double perovskite MgO6Sr2Te in I4/m / hybrid DFT (HSE06) / calculated bandgap energy: 4.7 eV
Ba4ZrRu3O12 in R-3m / DFT (r2SCAN) / incompressibility: 132 GPa
Ca5MgO6 in C2/m / r²SCAN+rVV10 / heat of formation: -3.2 eV/atom
scandium orthovanadate (ScVO4) in P2/c / r²SCAN+U / V/N: 10 Å³/atom [measured: ScVO4 (I41/amd): volume 11.79 Å³/atom (296 K, diffraction)]
MoSe36W17 in P-6m2 / HSE06+D3 / ρ: 9.86 g/cm3 / formation energy ΔEcp relative to the most competing phases: 0 meV/atom
Sc3InO2 in Pmmn, (101) surface / r²SCAN+rVV10 / surface energy per unit area: 1.1 J m-2
Pt2RbTe3 in R-3m / r²SCAN+rVV10 / G-modulus: 16 GPa / Young's modulus: 40 GPa
In2S4Sc in R-3m / r²SCAN+rVV10 / exfoliation energy per unit area: 17.9 meV/Å² / E_exf (no vdW term): 4.37 meV/Å²
Tl2S3 in P61 / DFT (r2SCAN) / V/N: 28 Å³/atom
N2SiZr4(131) surface in Cmcm / DFT (PBEsol) / surface energy per unit area: 2.0 J m-2
Mg12Nd in I4/mmm / DFT (r2SCAN) / heat of formation: -0.1 eV/atom
Ag13Ga5 in Pm / DFT (r2SCAN) / incompressibility: 99 GPa
HfMg2S4 in Pnma / DFT (r2SCAN) / heat of formation: -1.6 eV/atom
ZrIrCu in Cmcm, (130) surface / BEEF-vdW, on RPBE's structures / H adsorption energy (BEEF-vdW): -0.46 eV
Zr2MoIn in Fm-3m / DFT (r2SCAN) / incompressibility: 134 GPa
Mg3N4W in Pmn21, gap: HSE06 / the Bethe-Salpeter equation (on r²SCAN's bands, from HSE06's gap) / first optically allowed excitonic transition energy (using the HSE06 bandgap): 3.92 eV
AuBaSi3Sr(111) surface in Fmmm / DFT (r2SCAN) / surface energy per unit area: 0.7 J m-2
ZrWSi in Pnma, (112) surface / DFT (r2SCAN) / workfunction: 4.2 eV
IrPt2Ti in P4/mmm / DFT (r2SCAN) / V/N: 15 Å³/atom
Al3Er3Ge2Ni in P-62m / DFT (r2SCAN) / G-modulus: 68 GPa / Young's modulus: 167 GPa
ordered AuIn0.5Ga0.5 in P21/m, V_In^0 defect / DFT (r2SCAN) / net moment change per monovacancy (ΔM_vac): 0.00 μ_B
InSe3Y in R3m / DD-r²SCANH with spin-orbit coupling / excess of the smallest direct bandgap over the fundamental bandgap at the DD-r2SCANH level: 0.00 eV
O6RhSc3 in R-3 / DFT (r2SCAN) / ρ: 4.78 g/cm3 / formation energy ΔEcp relative to the most competing phases: 5 meV/atom / E_coh: 6.55 eV/atom
Bi24PdSe24Te23 in P1 / r²SCAN+rVV10 / V/N: 32 Å³/atom
C2CoLu in Amm2 / r²SCAN+rVV10 / G-modulus: 111 GPa / Young's modulus: 280 GPa
B2CeOs3 in P6/mmm / DFT (r2SCAN) / incompressibility: 276 GPa
Hf3Si(100) surface in P42/n / DFT (r2SCAN) / workfunction: 3.6 eV
Cu32Hg15O64Sn in I-4 / r²SCAN+U / V/N: 11 Å³/atom
AuTe3Tl in C2/c / r²SCAN+rVV10 / heat of formation: -0.1 eV/atom
chalcopyrite ZnSnAs2 in I-42d / r²SCAN+rVV10 / V/N: 25 Å³/atom [measured: volume 25.04 Å³/atom (diffraction)]
Pb3(BO3)2 in P-1 / r²SCAN+rVV10 / V/N: 14 Å³/atom
CaZn11(210) surface in I41/amd / DFT (r2SCAN) / surface energy per unit area: 1.1 J m-2